Crystal, Symmetry, System, Method, Remark, Result, measured
CaPdAl₆, "P4/mmm, #123", -2.4% biaxial strain in the (001) plane, SG4, doubtful, E_strain 6.893 meV/atom, -
WMoSe₂S₂, "P1, #1", -, GFN1-xTB (tight binding), doubtful: it relaxed to a cell whose proportions differ from the given one's by over 8%, direction-averaged hole mass m_h (harmonic mean) 0.926 m_e; shear modulus (VRH average) 33.36 GPa; Young's modulus E in the Hill approximation 83.07 GPa; max. Γ phonon freq. (computed cell) 404.3 cm-1; enthalpy of mixing ΔH_mix from the Cm end members WMoSe₄ and WMoS₄ -24.77 meV/atom; Hill-averaged Poisson ratio 0.245, -
MnNiGa, "P6₃/mmc, #194", -, PBEsol+DMFT, -, largest persistent d-electron local moment in the paramagnet 3.149 μB; maximum equal-time d-shell moment 3.394 μB, -
Hf₃Ta₂NbC₆, "P-3m1, #164", -, HSE12+SOC, -, calculated band gap 0.00 eV, -
Co2FeAl, Fm-3m, "-3.6% uniaxial strain along [001], other dimensions held", DFT-LDA, -, DOS within ~0.2 eV of E_F 0.618 states/eV per atom; Fermi-surface average of v_F 3.166 10⁵ m/s; spin polarization P close to the Fermi level -30.39 %; maximum local spin moment 2.489 μB; E_strain 15.06 meV/atom; uniaxial normal stress (compression negative) -12.49 GPa, "CoFe0.5Al0.5 (Pm-3m): ordered moment 2.68 μB (film, 10 nm, for Fe, 300 K, XMCD sum rules)"
Ni₈Sn, "I4/mmm, #139", +1.5% biaxial strain in the (001) plane, HSE06 hybrid DFT, doubtful: it relaxed to a cell whose proportions differ from the given one's by over 8%, calculated band gap 0.00 eV, -
hexagonal close-packed titanium, -, +1.2% biaxial strain in the (10-10) plane, GFN1-xTB (tight binding), -, cell volume per atom 18.5 A^3/atom, unstrained Ti (P63/mmc): volume 17.66 Å³/atom (diffraction)
Ti₆PtIn, "Pm-3, #200", -, r2SCAN meta-GGA, -, ΔH_f -0.42 eV per atom, -
RbLiSO4, F-43m, -, PBEsol+D3(BJ), -, ΔH_f -2.00 eV per atom, -
Sr2AuAl, R3m, -, vdW-DF2, -, ΔH_f -0.57 eV per atom, -
RhIn2, Cmc21, -, HSE06 hybrid DFT, -, Θ_D (elastic) 243.6 K, -
MgY2O4, Imma, -, r2SCAN meta-GGA, without LO-TO splitting, ω_max(Γ) 660 cm-1, -